Simulation summary

| crystal | space group | case | method | remark | volume per atom [Å³/atom] | experiment |
|---|---|---|---|---|---|---|
| C₆H₁₆Al₂Cl₄N₂ | P1̄ | [010] axis strained uniaxially by +1% | r2SCAN+D3(BJ) | - | 11.2 | - |
| Pt | Fm-3m | - | DFT (r2SCAN) | - | 15.3 | volume 15.09 Å³/atom (diffraction) |
| MnCo | P4/mmm | - | SevenNet-0 (machine-learned potential) | not the ground state | 10.5 | - |
| Ca₂Ir₄InGe₃ | P4̄m2 | [001] axis strained uniaxially by -2.4% | DFT (PBEsol) | - | 18.4 | - |
| α-Mg2V2O7 | P21/c | -1% uniaxial strain along [010] | PET-OMAD-S (machine-learned potential) | - | 11.7 | unstrained Mg2V2O7 (P21/c): volume 11.74 Å³/atom (diffraction) |
| ScHfBi | I4/mmm | - | PET-OMAD-S (machine-learned potential) | - | 23.2 | - |
| alpha-La₂WO₆ | - | -1.5% equibiaxial strain in (001) | MACE-MPA-0 (machine-learned potential) | - | 15.2 | unstrained La2WO6 (Pmn21): volume 15.04 Å³/atom (298 K, diffraction) |
| Cs₃RbSn₄Bi₄ | Cm | [001] axis strained uniaxially by -3% | DFT (PBEsol) | - | 41.2 | - |
| C₄H₅N₃O₂ | P1 | under an applied pressure of 3 GPa | rVV10 | doubtful: it relaxed to a cell whose proportions differ from the given one's by over 8% | 8.2 | C4H5N3O2 (P1) at ambient pressure: volume 9.69 Å³/atom (105 K, diffraction) |
| Co₄Cu₃ | I4/mmm | [100] axis strained uniaxially by -2% | DFT (PBEsol) | - | 10.7 | - |
| HfRuNiSi₂ | Cccm | - | DFT-LDA | - | 13.9 | - |
| Ti₄Si₅Ge₃ | Cm | - | PET-OMat-S (machine-learned potential) | - | 15.1 | - |
| Si₃C₂Sn | P3m1 | - | r2SCAN+D3(BJ)-ATM+SOC | - | 15.1 | - |
| Al6In2N | Fm-3m | - | DFT (PBEsol) | - | 16.8 | - |
| ZnAuAg₃ | Cm | Cm configuration, 100% heteroatomic pairs | DFT (r2SCAN) | - | 16.7 | - |
| GeBi₂Se₂Te₂ | R3̄m | under an applied pressure of 6 GPa | PET-MAD-S 1.6 (machine-learned potential) | - | 25.8 | - |
| ZnGaAlSe3Te | P1 | - | N12 | - | 25.4 | - |
| InAs | Cmcm | - | DFT (PBEsol) | - | 22.9 | InAs (F-43m): volume 27.79 Å³/atom (diffraction) |
| Mo₂ReSnS₈ | Pmm2 | Pmm2 configuration, 57% heteroatomic pairs | rVV10 | - | 19.9 | - |
| In3AlSb4 | Fmm2 | - | PET-OMat-S (machine-learned potential) | - | 34.8 | - |
| Zr₄RuAlC₂ | P6̄m2 | under an applied pressure of 4 GPa | DFT (PBEsol) | - | 15.6 | - |
| C₁₃H₁₆Ru | P1̄ | under an applied pressure of 8 GPa | HSE06+D3(BJ) | - | 6.5 | C13H16Ru (P-1) at ambient pressure: volume 8.54 Å³/atom (100 K, diffraction) |
| 1T-PtS₂ | - | - | DFT-LDA | doubtful: it relaxed to a cell whose proportions differ from the given one's by over 8% | 16.5 | volume 18.26 Å³/atom (diffraction) |
| LiIn₂BiSe₂ | I4̄m2 | - | PET-MAD-S 1.6 (machine-learned potential) | - | 30.0 | - |